| Compound | Symmetry | Case | Functional | Remark | Result | experiment |
|---|---|---|---|---|---|---|
| SnIn6Te10 | R-3m, rhombohedral | - | rVV10 | - | DOS within ~0.4 eV of EF 0.420 states/eV per atom | - |
| AuBiAs | P213, cubic | - | r²SCAN+SOC | - | DOS within ~0.4 eV of EF 0.436 states/eV per atom | - |
| Ni4Te3SO4 | I4mm | no spin | DFT (PBEsol) | - | DOS within ~0.4 eV of EF 0.726 states/eV per atom; energy with respect to the ferromagnetically initialized state 18.13 meV per Ni atom | - |
| NbPtAg3Pd | C2/m | - | DFT-LDA | - | DOS within ~0.4 eV of EF 0.688 states/eV per atom | - |
| Ru4FeAl3 | P4/mmm | -1.5% uniaxial strain along [001] | MS-PBEl | - | DOS within ~0.4 eV of EF 0.572 states/eV per atom; maximum atom-resolved spin moment 2.331 Bohr magnetons | - |
| Ta8N | P42/mnm | - | DFT (PBEsol) | - | DOS within ~0.4 eV of EF 0.792 states/eV per atom; shear modulus (VRH average) 82.58 GPa; polycrystalline Young's modulus (Hill) 221.2 GPa; elastic tensor component C11 355.3 GPa; elastic tensor component C12 150.8 GPa; elastic tensor component C13 182.2 GPa | - |
| WTiMo2Te8 | Imm2, orthorhombic | - | r²SCAN+rVV10 | - | DOS within ~0.4 eV of EF 0.394 states/eV per atom | - |
| mawsonite (Cu6Fe2SnS8) | - | (001) plane strained biaxially by +3% | r2SCAN meta-GGA | not the ground state | DOS within ~0.4 eV of EF 0.429 states/eV per atom; spin polarisation near the Fermi level 27.85 %; maximum atom-resolved spin moment 3.282 Bohr magnetons; strain-induced change in total energy 9.422 meV per atom; average in-plane normal stress (+ tensile, − compressive) 2.891 GPa | - |
| Co4SiGe | Pmn21, orthorhombic | - | DFT (PBEsol) | - | DOS within ~0.4 eV of EF 1.071 states/eV per atom; spin polarisation near the Fermi level -7.26 %; shear modulus (VRH average) 106.0 GPa; polycrystalline Young's modulus (Hill) 276.3 GPa; maximum atom-resolved spin moment 0.362 Bohr magnetons; Poisson's ratio (Voigt–Reuss–Hill average) 0.303 | - |
| Fe2Cu3Ge | P63/mmc | - | DFT-LDA | - | DOS within ~0.4 eV of EF 0.660 states/eV per atom; spin polarisation near the Fermi level -50.36 %; maximum atom-resolved spin moment 2.586 Bohr magnetons | - |
| Ni2Mo3O8 | P63mc, hexagonal | +1% strain applied along the [0001] axis | SOGGA | doubtful: a label or description may not fit the structure that was computed | DOS within ~0.4 eV of EF 0.406 states/eV per atom; spin polarisation near the Fermi level -43.99 %; maximum atom-resolved spin moment 1.480 Bohr magnetons | unstrained Ni2Mo3O8 (hexagonal, polar honeycomb M2Mo3O8 type, P63mc): ordered moment = 1.47 μB (single crystal, for Ni, 2 K, single-crystal neutron diffraction) |
| KLa2MnO5 | Immm, orthorhombic | ↑↑↓ | DFT-LDA | - | DOS within ~0.4 eV of EF 0.371 states/eV per atom; spin polarisation near the Fermi level -7.24 %; maximum atom-resolved spin moment 2.257 Bohr magnetons | - |
| Y3ScGa2Se6 | Cm, monoclinic | (100) plane strained biaxially by -0.8% | DFT (PBEsol) | - | DOS within ~0.4 eV of EF 0.472 states/eV per atom; strain-induced change in total energy 0.880 meV per atom; average in-plane normal stress (+ tensile, − compressive) -0.844 GPa | - |
| TiCoSi | Pnma, orthorhombic | - | r2SCAN meta-GGA | - | DOS within ~0.4 eV of EF 0.710 states/eV per atom | - |
| Ti3Co2Ni | C2/c, monoclinic | uniaxial [001] strain of -2.25%, laterally clamped | vdW-DF | - | DOS within ~0.4 eV of EF 0.727 states/eV per atom | - |
| Ca2LaIn9 | I4/mmm, tetragonal | 67% unlike-species pairs, I4/mmm ordering | r²SCAN+SOC | - | DOS within ~0.4 eV of EF 0.492 states/eV per atom | - |
| MoSeTe | P1, triclinic | - | r²SCAN+D3(BJ) | - | DOS within ~0.4 eV of EF 0.273 states/eV per atom | - |
| TaSTe | F-43m, cubic | lattice fixed to that of HfSTe | mTASK | - | DOS within ~0.4 eV of EF 0.666 states/eV per atom | - |
| Ba3CaRu2O9 | P-3m1, trigonal | - | DFT (PBEsol) | - | DOS within ~0.4 eV of EF 0.584 states/eV per atom | - |
| Ti8MoWCo6 | I4/mmm, tetragonal | - | r2SCAN meta-GGA | doubtful: a missing or small moment may come from starting with too little spin, or none | DOS within ~0.4 eV of EF 0.954 states/eV per atom | - |
| In2Au4BiSb | Amm2, orthorhombic | - | r2SCAN meta-GGA | - | DOS within ~0.4 eV of EF 0.372 states/eV per atom | - |
| NbCo6Si5 | Cmmm, orthorhombic | pressurized to 6 GPa | r2SCAN meta-GGA | - | DOS within ~0.4 eV of EF 0.649 states/eV per atom | - |
| MnFe2PtPd2 | P4mm, tetragonal | lattice fixed to that of MnFe2PtNi2 | r2SCAN meta-GGA | - | DOS within ~0.4 eV of EF 0.575 states/eV per atom; maximum atom-resolved spin moment 3.925 Bohr magnetons | - |
| YCoNi3Sn6 | Cm, monoclinic | (001) plane strained biaxially by -3% | TM | - | DOS within ~0.4 eV of EF 0.544 states/eV per atom | - |